With rVV10, we obtain for CSe2 (P4_2/mnm) (P = 4 GPa) an electron effective mass m* of 0.55 m_0. Calculations on GeSe2 (I-42d) (+2.4% (001) biaxial strain) with rVV10 (remark: doubtful: it relaxed to a cell whose proportions differ from the given one's by over 8%) yield a calculated minimum direct band gap of 1.204 eV. Experimentally, unstrained GeSe2 (P21/c) has a band gap of 2.74 eV (at an unstated temperature). With HISS, we obtain for Th2NAsO (Cm) a calculated band gap Eg of 1.6 eV. With r2SCAN meta-GGA, we obtain for Pt2Ni3Sn4 (P3m1) a cell volume per atom of 17 A^3/atom. With HSE06 hybrid DFT, we obtain for LaCrH6 (R-3m) (remark: not the ground state) an electron effective mass m* of 0.42 m_0. Calculations on In2TiF6 (P-3m1) (+2.4% uniaxial strain along [1-100]) with r2SCAN meta-GGA yield a cell volume per atom of 16 A^3/atom. With EAM (force field), we obtain for Mg2AgAl (P6_3/mmc) a cell volume per atom of 21 A^3/atom. With PET-MAD-S 1.6 (machine-learned potential), we obtain for Pb2CdSnTe4 (I4/mmm) a cell volume per atom of 33 A^3/atom. Calculations on Rb2LiAuH6 (I4/mmm) (uniaxially strained by +1% along [100], zero transverse strain) with RS-DDH yield a calculated band gap Eg of 4.5 eV. With AM05, we obtain for PtPdGeSi (Pm) (uniaxial strain ε = +1% along [001]) a N(E) within ~0.2 eV of EF of 0.269 states/eV per atom. Calculations on C4H10N4S2 (P2_1/c) with r²SCAN+D3(BJ) yield a formation energy of -0.1 eV per atom. With vdW-DF3-opt1, we obtain for AgPbSeF (P4/nmm) a bulk modulus of 66 GPa. Calculations on AsCl5 (P63/mmc) (on the lattice of SbCl5) with HSE06+BSE yield a lowest direct exciton binding energy of 2.394 eV. Calculations on Co2RuAl4 (R3m) with MACE-MPA-0 (machine-learned potential) yield a single-crystal elastic constant C44 of 54.24 GPa, a Poisson's ratio νH in the Hill approximation of 0.305, a longitudinal sound velocity vl (polycrystalline) of 6.184 km/s, an aggregate shear-wave velocity VS of 3.274 km/s and an elastic Debye temperature θD of 456.0 K. With PET-OMat-S+D3(BJ) (machine-learned potential), we obtain for C3H9In (P42/n) a min. optical phonon freq. at Γ (imag. as negative) of 28.62 1/cm. Calculations on ordered Mg0.5Cd0.5S (P4/mmm) (P = 6 GPa) with HSE06 hybrid DFT yield a volume strain εV of -6.242 %. Calculations on MgVO2 (C2/m) with r2SCAN meta-GGA yield a cell volume per atom of 10 A^3/atom. With HSE06+D3, we obtain for CFN (Pmmn) (P = 1.5 GPa) a lattice constant a of 3.584 Å, a unit cell dimension b of 4.836 Å, a c of 5.188 Å, a mass density of 1.663 g/cc, an average nearest-neighbor distance ⟨dNN⟩ of 1.187 Å and an average first-shell bond length around the F site of 1.254 Å. With r²SCAN+D3(BJ)-ATM, we obtain for joséite-B (Bi4Te2S) a formation energy of -0.2 eV per atom. With SevenNet-0 (machine-learned potential), we obtain for AgIn2F7 (R-3m) a Hill-averaged shear modulus GH of 16.25 GPa, a VRH Young's modulus of 45.51 GPa, a single-crystal elastic constant C11 of 99.85 GPa, a single-crystal elastic constant C12 of 77.43 GPa, a single-crystal elastic constant C13 of 49.80 GPa and a single-crystal elastic constant C33 of 132.0 GPa. Calculations on Al4Co5 (I4/mmm) (constrained to the Fe4Co5 lattice) with optB88-vdW (remark: doubtful) yield a spin polarisation in the vicinity of the Fermi level of -46.27 %. Calculations on Zr4C2AsSe (P-6m2) with r2SCAN meta-GGA yield a mass density of 6.832 g/cc, an average nearest-neighbor distance ⟨dNN⟩ of 2.458 Å, a lattice constant a of 3.479 Å, a c of 12.59 Å and a ⟨d⟩ from the Zr site to its 3 NNs of 2.356 Å. With DFT-LDA, we obtain for C10H8BrSb3O2 (P2_1/m) (remark: doubtful: it includes the strain energy of another functional's geometry) a formation energy of 0.2 eV per atom. With DFT (PBEsol), we obtain for BaFe2N4O14 (C2/c) a total magnetic moment per atom of 0.3 μB per atom.